With rev-vdW-DF2, we obtain for TaPtSe4 (space group P2/m) an atomic volume of 22.6 A^3/atom. Calculations on C12H24N2Se2 (space group P-1) with SevenNet-l3i5+D3(BJ) (machine-learned potential) yield an atomic volume of 8.7 A^3/atom. In the lab, C14H14N4O4 (P-1) at ambient pressure shows a volume of 9.93 Å³/atom (298 K, diffraction). Calculations on C14H14N4O4 (space group P-1) (at 1 GPa) with HSE06+D3 yield an atomic volume of 8.9 A^3/atom. Calculations on NaLiWO4 (space group I-4) with PBEsol+U yield an atomic volume of 16.1 A^3/atom. With rev-vdW-DF2, we obtain for VNO2F6 (space group Cmmm) (at 0.5 GPa) an atomic volume of 12.2 A^3/atom. Calculations on Cd4La3LuPd8 (space group R-3m) with PET-OMat-S (machine-learned potential) yield an atomic volume of 21.6 A^3/atom. With hybrid DFT (HSE06), we obtain for CsAuBr2 (space group P4/nmm) an atomic volume of 36.0 A^3/atom. With DFT (PBEsol), we obtain for ordered Ba0.5Sr0.5Zn (space group R3m) an atomic volume of 35.0 A^3/atom. With DFT (r2SCAN), we obtain for CoNi3Al4 (space group Pmmm) (-1% biaxial strain in the (100) plane) an atomic volume of 11.5 A^3/atom. With EAM (force field), we obtain for W5Ta (space group P4/mmm) (-2% biaxial strain in the (001) plane) an atomic volume of 15.8 A^3/atom. When unstrained Cs2PtCl6 (Fm-3m) is measured, the volume is 29.35 Å³/atom (diffraction). Calculations on vacancy-ordered double perovskite caesium hexachloroplatinate ([110] axis strained uniaxially by +1.6%) with PET-MAD-S 1.6 (machine-learned potential) yield an atomic volume of 31.0 A^3/atom. Calculations on SrPb2Se3 (space group Immm) with hybrid DFT (HSE06) yield an atomic volume of 29.9 A^3/atom. With PET-OMat-S (machine-learned potential), we obtain for GeSi8C (space group R3m) an atomic volume of 18.6 A^3/atom. Calculations on CaZrNb2O8 (space group I-4m2) with rSCAN yield an atomic volume of 13.8 A^3/atom. Calculations on C6H2F4O2 (space group P21/c) (+3% (010) biaxial strain) with r2SCAN+D3(BJ) (remark: doubtful) yield an atomic volume of 10.6 A^3/atom. Calculations on Ti4Mn3Fe (space group I4/mmm) with SevenNet-0 (machine-learned potential) yield an atomic volume of 13.2 A^3/atom.